Simulation summary

C$_{6}$H$_{10}$O$_{3}$ in P3$_{2}$ by r2SCAN+D3(BJ) -> unit cell dimension c 5.897 Å, density ρ 1.364 g/cm³, mean nearest-neighbour distance 1.128 Å, shortest O–X distance (X in the first shell) 0.979 Å, d$_{max}$ from O to its first coordination shell 1.465 Å; vs experimental value: a = 9.834, c = 5.995 Å (180 K, diffraction)
PdPtSi$_{2}$ in P4mm, [100] axis strained uniaxially by -0.5% by r2SCAN -> unit cell dimension c 4.954 Å, density ρ 10.35 g/cm³, mean nearest-neighbour distance 2.433 Å, shortest Si–X distance (X in the first shell) 2.429 Å, d$_{max}$ from Si to its first coordination shell 2.544 Å, strain averaged over the two transverse directions 0.182 %
InAu$_{2}$Sb in P4/mmm, [100] axis strained uniaxially by -0.5% by r2SCAN -> unit cell dimension c 5.724 Å, density ρ 11.38 g/cm³, mean nearest-neighbour distance 2.835 Å, shortest Au–X distance (X in the first shell) 2.835 Å, d$_{max}$ from Au to its first coordination shell 2.862 Å, strain averaged over the two transverse directions 0.209 %
ordered EuS$_{0.5}$Te$_{0.5}$ in P4/mmm, [100] axis strained uniaxially by +1% by PBEsol -> unit cell dimension c 6.096 Å, density ρ 6.789 g/cm³, mean nearest-neighbour distance 3.048 Å, shortest Eu–X distance (X in the first shell) 3.048 Å, d$_{max}$ from Eu to its first coordination shell 3.050 Å, strain averaged over the two transverse directions -0.287 %
CdI2-type nickel(IV) oxide, [1$\bar{1}$00] axis strained uniaxially by +1.6% by HSE06+D3 (remark: doubtful: two programs disagree under rVV10) -> unit cell dimension c 4.563 Å
In6WO12 in R-3, +0.75% biaxial strain in the (11-20) plane by HSE06 -> unit cell dimension c 9.016 Å, density ρ 7.501 g/cm³, mean nearest-neighbour distance 2.018 Å, shortest In–X distance (X in the first shell) 2.065 Å, d$_{max}$ from In to its first coordination shell 2.309 Å, ε$_{⊥}$ (normal to the (11$\bar{2}$0) plane) -0.756 %; vs experimental value: unstrained In6WO12 (rhombohedral, R-3): a = 9.48, c = 8.941 Å (powder, X-ray diffraction)
downeyite (selenium(IV) oxide), [100] axis strained uniaxially by -1.2% by r2SCAN+D3(BJ) -> unit cell dimension c 5.070 Å, density ρ 4.250 g/cm³, mean nearest-neighbour distance 1.694 Å, shortest O–X distance (X in the first shell) 1.638 Å, d$_{max}$ from O to its first coordination shell 1.808 Å, strain averaged over the two transverse directions 0.409 %; vs experimental value: unstrained SeO2 (downeyite, P42/mbc): density 4.161 g/cm³ (X-ray); unstrained SeO2 (tetragonal, P42/mbc): a = 8.37, c = 5.062 Å
ScZr$_{2}$Rh$_{4}$Zn in R$\bar{3}$m, -3% biaxial strain parallel to (11$\bar{2}$0) by r2SCAN -> unit cell dimension c 21.52 Å, density ρ 9.217 g/cm³, mean nearest-neighbour distance 2.650 Å, shortest Zn–X distance (X in the first shell) 2.688 Å, d$_{max}$ from Zn to its first coordination shell 3.150 Å, ε$_{⊥}$ (normal to the (11$\bar{2}$0) plane) 3.372 %